First-principles data

According to GGA-PBEsol, Cd5OTe4 (I-4m2) (at 1.5 GPa) has a mean atomic volume of 29 Å^3/atom.
According to PET-OMat-S (machine-learned potential), LaNiO3 (Imma, no. 74) (biaxially strained by -4.5% in the (001) plane) has a mean atomic volume of 11 Å^3/atom. In experiments on unstrained LaNiO3 (R-3c), the volume is 11.30 Å³/atom (diffraction).